compound & symmetry & system & theory & remark & result & measured \\
\hline
Cu$_{5}$Ag$_{2}$Co & No. 156 & uniaxial strain ε = -2.25% along [1$\bar{1}$00] & DFT (PBE) & - & near-Fermi-level density of states (DOS, window half-width ≈ 0.2 eV) 0.490 states/eV per atom; spin polarisation of the electronic states near the Fermi level -35.95 %; highest spin moment of any atom 1.725 Bohr magnetons; E(ε) − E(0) 2.988 meV/atom; tension-positive uniaxial stress -2.955 GPa & - \\
CdSiAs$_{2}$ & No. 122 & in the ZnSiAs$_{2}$ lattice & DFT (PBE) & doubtful & ε$_{∞}$ (isotropic average) 12.71; zero-frequency electronic refractive index (directional average) 3.565 & unstrained CdSiAs2 (I-42d): electronic permittivity 11.6 (in the basal plane) \\
Sn$_{2}$SSe & No. 14 & - & DFT (PBE) & doubtful: it includes the strain energy of another functional's geometry & ΔH$_{f}$ -0.44 eV/atom & - \\
SnW$_{3}$S$_{5}$Se$_{3}$ & No. 156 & uniaxial strain ε = -4.5% along [11$\bar{2}$0] & PBE+D3(BJ) & - & near-Fermi-level density of states (DOS, window half-width ≈ 0.4 eV) 0.174 states/eV per atom; E(ε) − E(0) 20.93 meV/atom; tension-positive uniaxial stress -8.043 GPa & - \\
orthorhombic Ti$_{2}$La$_{2}$O$_{7}$ & No. 36 & biaxial ε$_{∥}$ = -0.75%, (001) plane & DFT (PBE) & - & maximum first-shell bond length around lanthanum 2.873 Å; out-of-plane strain normal to (001) 1.089 % & - \\
Li4YTaO6 & C2 & +1.6% uniaxial strain along [100] & DFT (PBE) & - & harmonic mean of the directional hole effective masses 1.699 mₑ & - \\
Al$_{4}$Ti & No. 166 & in the CoAl$_{4}$ lattice & DFT (PBE) & - & near-Fermi-level density of states (DOS, window half-width ≈ 0.2 eV) 0.534 states/eV per atom; direction-averaged ω$_{p}$ 6.334 eV; unscreened plasma energy in the basal plane 7.310 eV; ω$_{p}$ ∥ c 3.672 eV; directionally averaged resistivity–mean free path product 9.047 10⁻¹⁶ Ω m²; bulk resistivity × MFP, basal plane 7.091 10⁻¹⁶ Ω m² & - \\
Cd$_{2}$RbKO$_{3}$ & No. 166 & pressure: 3 GPa & PET-MAD-S 1.6 (machine-learned potential) & - & atomic volume 22.6 Å³ per atom & - \\
Fe3CoB2 & Fmm2 & -1.6% biaxial strain in the (010) plane & DFT-LDA & - & near-Fermi-level density of states (DOS, window half-width ≈ 0.2 eV) 0.820 states/eV per atom; spin polarisation of the electronic states near the Fermi level -1.44 %; highest spin moment of any atom 1.611 Bohr magnetons; E(ε) − E(0) 7.452 meV/atom; average of the two in-plane principal stresses (tension taken as positive) -9.028 GPa & - \\
SnMgN$_{2}$ & No. 156 & pressure: 5 GPa & r2SCAN meta-GGA & - & computed energy gap 0.19 eV & SnMgN2 (alloy, Fm-3m) at ambient pressure: band gap 2.3 eV \\
rock-salt ScN & No. 225 & - & HSEsol & - & computed minimum vertical band gap 1.960 eV & smallest direct gap 2.1 eV (rock-salt) \\
ZrSc$_{2}$As$_{2}$S$_{2}$ & No. 47 & biaxial ε$_{∥}$ = -3%, (010) plane & DFT (PBEsol) & - & lattice parameter a 5.010 Å; unit cell dimension b 5.313 Å; length of lattice vector c 5.142 Å; calculated density 4.793 g/cc; average nearest-neighbor distance ⟨d$_{NN}$⟩ 2.514 Å; smallest first-neighbour distance of arsenic 2.505 Å & - \\
Al$_{4}$NAs$_{3}$ & No. 25 & - & GFN1-xTB (tight binding) & - & atomic volume 18.6 Å³ per atom & - \\
MgTi2P2Cl2 & Cm & - & PET-OMat-S (machine-learned potential) & - & atomic volume 19.7 Å³ per atom & - \\
zinc-blende ZnS & - & biaxial ε$_{∥}$ = +2.4%, (001) plane & DFT-LDA & - & atomic volume 18.9 Å³ per atom & unstrained ZnS (F-43m): volume 19.84 Å³/atom (diffraction) \\
Cu$_{3}$As & No. 221 & - & DFT (PBEsol) & doubtful & incompressibility 142 GPa & - \\
GeMo$_2$NbSi$_5$ & Cm, no. 8 & - & r2SCAN meta-GGA & - & average nearest-neighbor distance at the 10-coordinate Nb site 2.662 Å & - \\
SrBaF$_{4}$ & No. 227 & - & SevenNet-0+D3(BJ) (machine-learned potential) & - & ΔH$_{f}$ -3.95 eV/atom & - \\
SnAl$_{2}$ZnO$_{6}$ & No. 164 & - & PBE+D3(BJ) & doubtful & C$_{44}$ 42.35 GPa; Poisson's ratio (Voigt–Reuss–Hill average) 0.251 & - \\
P$_{2}$Se & No. 141 & in the As$_{2}$Se lattice & DFT (PBEsol) & - & average nearest-neighbor distance ⟨d$_{NN}$⟩ 2.619 Å; average nearest-neighbor distance at the 6-coordinate P site 2.728 Å & - \\
AgLiH$_{3}$ & No. 161 & - & PBE+D4 & - & atomic volume 9.3 Å³ per atom & - \\
Cr$_{2}$ZnO$_{4}$ & No. 141 & - & rigid-ion Morse (force field) & doubtful & lowest Γ-point phonon frequency excluding acoustic modes (imaginary reported as negative) 161.0 cm^-1 & - \\
Ni$_{2}$GeSi & No. 26 & uniaxial strain ε = +2% along [001] & DFT (PBE) & - & near-Fermi-level density of states (DOS, window half-width ≈ 0.2 eV) 0.312 states/eV per atom; tension-positive uniaxial stress 3.275 GPa & - \\
WMoSSe3 & P3m1 & - & rev-vdW-DF2 & - & harmonic mean of the directional hole effective masses 0.911 mₑ & - \\
rhombohedral Al$_{4}$C$_{3}$ & No. 166 & ε$_{biax}$ = +3% in the (0001) plane, all other strains zero & CHGNet 0.3.0 (machine-learned potential) & - & lowest Γ-point phonon frequency excluding acoustic modes (imaginary reported as negative) 58.94 cm^-1 & - \\
CuCoTa & No. 74 & - & optB88-vdW & doubtful: it includes the strain energy of another functional's geometry & ΔH$_{f}$ -0.01 eV/atom & - \\
K$_{2}$ClBr & No. 166 & - & MACE-MPA-0 (machine-learned potential) & - & atomic volume 35.1 Å³ per atom & - \\
Al$_{3}$MoTi$_{4}$ & No. 8 & biaxial ε$_{∥}$ = -1%, (100) plane & PET-OMAD-S (machine-learned potential) & - & E(ε) − E(0) 1.986 meV/atom; average of the two in-plane principal stresses (tension taken as positive) -2.131 GPa & - \\
Ni12HgAl3 & P4/mmm & - & r2SCAN meta-GGA & - & near-Fermi-level density of states (DOS, window half-width ≈ 0.4 eV) 0.734 states/eV per atom; spin polarisation of the electronic states near the Fermi level -54.75 %; highest spin moment of any atom 0.421 Bohr magnetons & - \\
GaAl2PAs2 & I-4m2 & +2% biaxial strain in the (001) plane & PET-OMAD-S (machine-learned potential) & without LO-TO splitting & highest phonon wavenumber at q = 0 (without LO–TO splitting) 397 cm^-1 & - \\
Nb$_{2}$TiN$_{3}$ & No. 139 & - & PET-OMat-S (machine-learned potential) & - & shear modulus (VRH average) 109.7 GPa; E$_{Hill}$ 291.2 GPa; C$_{11}$ 446.1 GPa; C$_{12}$ 272.6 GPa; C$_{13}$ 148.8 GPa; C$_{33}$ 498.1 GPa & - \\
Si$_{2}$Ge$_{2}$C & No. 8 & - & DFT (PBE) & - & calculated density 4.143 g/cc; average nearest-neighbor distance ⟨d$_{NN}$⟩ 2.146 Å; lattice parameter a 11.95 Å; unit cell dimension b 3.629 Å; length of lattice vector c 9.003 Å; angle between the a and c axes of the conventional cell 118.7 ° & - \\